DFT results

- hexagonal intermetallic URuAl [P-62m, hexagonal], v_Ru^× defect (next to 6 Al and 3 U), relative to the pure elements, supercell of 27 atoms: SevenNet-0 (machine-learned potential) (remark: doubtful: it relaxed to a cell whose proportions differ from the given one's by over 8%) defect formation energy 1.29 eV
- BaSrZnP2 [Cmc21], (110) surface, 8.2 Å film: vdW-DF3-opt2 VBM depth below vacuum 3.15 eV
- Ti2NbGe [P21/m]: DFT (PBEsol) DOS near E_F (about ±0.4 eV) 0.874 states/eV per atom, highest Gamma-point phonon wavenumber of the calculated cell 276.4 1/cm, mixing enthalpy with respect to Cmcm Ti3Ge and Cmcm Nb3Ge 8.803 meV/atom
- hexagonal intermetallic Sc2Zn3Al [P63/mmc, hexagonal], (10-10) slab, d_slab = 9.1 Å: rev-vdW-DF2 theoretical band gap 0.00 eV
- rutile GeO2 [P42/mnm], P substituting for Ge, 1 in 16: PET-OMAD-S (machine-learned potential) ΔE_sub 0.31 eV
- rhombohedral Y3Sc2Al2N7 (yttrium scandium aluminum nitride) [R-3m, rhombohedral], Lu_Y defect (site 2 of 2), 1 out of 9: RS-DDH+SOC theoretical largest E_g near the Fermi energy 0.941 eV, theoretical electronic gap between occupied and empty levels 0.941 eV
- orthorhombic CaFeO8PtSr3 [Amm2, orthorhombic]: CHGNet 0.3.0 (machine-learned potential) highest Gamma-point phonon wavenumber of the calculated cell 602.9 1/cm
- trigonal TaSn3Se8 (tantalum tin selenide) [P-3m1, trigonal], v_Sn^× defect (site 2 of 2), relative to the pure elements, supercell of 36 atoms: vdW-DF-C09 (remark: doubtful: it includes the strain energy of another functional's geometry) defect formation energy 4.13 eV
- RhNiCu4 [P4/mmm]: DFT (r2SCAN) E_form 0.06 eV per atom
- tetragonal intermetallic Sr2AgAuBi2 [P-4m2, tetragonal]: hybrid DFT (HSE06) DOS near E_F (about ±0.4 eV) 0.055 states/eV per atom, mixing enthalpy with respect to F-43m SrAuBi and F-43m SrAgBi 2.526 meV/atom
- CaSnTeO6 [P312], (11-20) surface, 7.9 Å film: HISS VBM depth below vacuum 8.67 eV
- SrB6 [Pm-3m], K substituting for Sr, 1 in 8: DFT-LDA (remark: doubtful: it includes the strain energy of another functional's geometry) ΔE_sub 2.63 eV
- monoclinic Ba4SSi2Te7 [Pm, monoclinic]: DFT (r2SCAN) mean nearest-neighbor distance d_NN(S) 2.134 angstrom, mean nearest-neighbor distance d_NN(Te) 2.529 angstrom
- triclinic SnTiO3 (tin titanium oxide) [P-1, triclinic]: DD-PBE0 theoretical largest E_g near the Fermi energy 2.113 eV, theoretical electronic gap between occupied and empty levels 2.113 eV; vs measured: SnTiO3 (R-3): band gap 1.82 eV (powder, diffuse reflectance)
- trigonal Hf3Zr3RhSb2 (hafnium zirconium rhodium antimonide) [P31m, trigonal]: SCAN+rVV10 DOS near E_F (about ±0.4 eV) 0.717 states/eV per atom
- orthorhombic ordered Cs0.5K0.5S [Imm2, orthorhombic]: DFT (PBEsol) mean atomic volume 37.1 Å3/atom